DFT results

1. MoGeSi (Pmc2_1, orthorhombic): DFT-PBE (remark: doubtful: it includes the strain energy of another functional's geometry) E_f -0.30 eV atom⁻¹
2. Au5Sn (R32, rhombohedral): PET-MAD-S 1.6 (machine-learned potential) E_f 0.00 eV atom⁻¹; vs measured: formation enthalpy -34.8 kJ/mol (ζ′, hcp)
3. ScBAs2 (Amm2): SevenNet-0 (machine-learned potential) E_f -0.31 eV atom⁻¹
4. Sr2ZrPbO6 (P4/m): DFT-PBEsol E_f -2.59 eV atom⁻¹
5. ThIr2 (Fd-3m, cubic): DFT-PBEsol E_f -0.80 eV atom⁻¹; vs measured: formation enthalpy -234 kJ/mol (high-temperature direct synthesis calorimetry)
6. Co3Fe (P-6m2, hexagonal): SevenNet-0 (machine-learned potential) E_f 0.11 eV atom⁻¹
7. delta-Al3Ni2 (P-3m1): DFT-PBE E_f -0.60 eV atom⁻¹; vs measured: formation enthalpy -67.5 kcal/mol (298 K)
8. ordered Zr0.5Ti0.5C (Pmmn, orthorhombic): DFT-r2SCAN E_f -0.99 eV atom⁻¹